Q: What does the study of doping limits (r2SCAN, against HSE06's band edges) give for B-type yttrium(III) oxide?
A: The depth of the n-type pinning level below the bottom of the conduction band is -0.19 eV and the E_F − E_V at the p-type doping limit is 0.99 eV.

Task: estimate the r2SCAN+rVV10 result for the GaAl₂N₃(101) surface in Cm.
Answer: depth of the conduction band minimum below the vacuum level in semilocal DFT 2.28 eV and ionization potential (semilocal DFT) 6.16 eV

Task: estimate the the study of doping limits (r2SCAN+rVV10, against HSE06's band edges) result for BaMgTe₂O₇ in Ama2.
Answer: depth of the n-type pinning level below the bottom of the conduction band 0.48 eV and E_F − E_V at the p-type doping limit 1.48 eV

Q: What does DFT (r2SCAN) give for Nb₈Rh₂₃Bi in P4/mmm?
A: The net spin moment is 0.00 μB per atom.

Task: estimate the r2SCAN+U result for Ag₂CuFeO₄ in C2/m.
Answer: shear modulus of elasticity 31 GPa and Young's modulus of elasticity 86 GPa

Task: estimate the r2SCAN+D4 result for ordered SiSe₀.₂₅S₀.₇₅ in P-1.
Answer: exfoliation energy per unit area 30.9 meV/Å^2, monolayer ionization potential 5.447 eV, total magnetic moment per area of an isolated single layer 0 μB per nm², calculated minimum vertical gap of the isolated monolayer minus its band gap 0.06 eV and calculated band gap increase from bulk to freestanding monolayer 1.51 eV

Q: What does r2SCAN with the RPA's correction give for a neutral v(Mn) center in MnNiAl₂ in I4/mmm?
A: The RPA-corrected E_f(V_Mn) is -0.46 eV.

Q: What does r2SCAN+rVV10 give for the (010) surface of MgAl2S4 in Pnma?
A: The specific surface energy is 0.86 J/m^2.

Task: estimate the r2SCAN+rVV10 result for the (023) surface of HgIBr in Cmc21.
Answer: specific surface energy 0.23 J/m^2

Q: What does r2SCAN+U give for Cu₂₃CrO₂₄ in P-1?
A: The density is 6.05 g/cm³ and the decomposition energy (negative if stable) is 43 meV atom⁻¹.

Q: What does DFT (r2SCAN) give for Be35MoSe36 in Cm?
A: The volume per atom is 18.0 Å^3/atom.

Task: estimate the DFT (r2SCAN) result for Fe₂AlGe in Fm-3m.
Answer: volume per atom 11.7 Å^3/atom

Measurements on GeS (Pnma) find a band gap of 1.59 eV (single crystal, room-temperature absorption).
Q: What does QSGW give for germanium(II) sulfide (GeS) in Cmcm?
A: The calculated band gap is 1.20 eV.

Q: What does DFT (PBEsol) give for the (01-18) surface of HfTi2C2 in R-3m?
A: The specific surface energy is 2.05 J/m^2.

Task: estimate the the study of a defect (r2SCAN, against HSE06's band edges) result for a Seᵢ center in ordered CdGe₀.₅Si₀.₅P₂ in I-4.
Answer: formation energy of the defect with the Fermi level at mid-gap, under growth conditions that favour it 3.27 eV and formation energy of the interstitial with the Fermi level at midgap, referenced to the pure element 2.35 eV

Q: What does the study of adsorption in HSE06+D4 (starting from r2SCAN's structures) give for the Sc₂GeO₅(20-1) surface in C2/c (slab: large)?
A: The oxygen adsorption energy E_ads at the HSE06-D4 level is 3.17 eV.

Q: What does hybrid DFT (HSE06) give for Nd₃WO₆(BO₃) in P6₃?
A: The density is 7.07 g/cm³ and the decomposition energy (negative if stable) is -17 meV atom⁻¹.

Task: estimate the G0W0 from r2SCAN result for ZrOS in P213 (start: r²SCAN).
Answer: smallest vertical quasi-particle gap at the G₀W₀ level with an r²SCAN reference 4.51 eV and minimum direct gap minus fundamental gap from G0W0 on top of r2SCAN 0.69 eV

Experimentally, YSi2 (orthorhombic, Imma) has a density of 4.501 g/cm³ (X-ray).
Task: estimate the DFT (r2SCAN) result for yttrium disilicide (YSi₂) in Cmcm.
Answer: density 3.97 g/cm³, decomposition energy (negative if stable) 131 meV atom⁻¹, E_coh 5.00 eV/atom and DOS(E_F) 0.44 per eV per atom

Task: estimate the r2SCAN, with a core hole result for ordered CuAlTe₁.₅Se₀.₅ in C2 (element: Al).
Answer: mean Al 2p3/2 BE (with core hole) 73.83 eV and ΔE_B of Al 2p3/2 (max − min over sites) 0.00 eV

Task: estimate the DFT (r2SCAN) result for the ordered Sr₀.₇₅Ca₀.₂₅TiO₃(31-1) surface in C2.
Answer: specific surface energy 1.23 J/m^2

Q: What does DFT (r2SCAN) give for HfCr₂ in Fd-3m?
A: The B_0 is 63 GPa.

Q: What does r2SCAN+rVV10 give for Rh2CuSb in Fm-3m?
A: The volume per atom is 14.5 Å^3/atom.

Q: What does r2SCAN+rVV10 give for Tm2TeS2 in Pnma (no spin)?
A: The volume per atom is 22.9 Å^3/atom.